Benchmark for C4H11BBrF4N (P21/m)

Volume
- calculated, r2SCAN+rVV10: 8.97 Å³/atom
- measured: 9.54 Å³/atom (115 K, diffraction)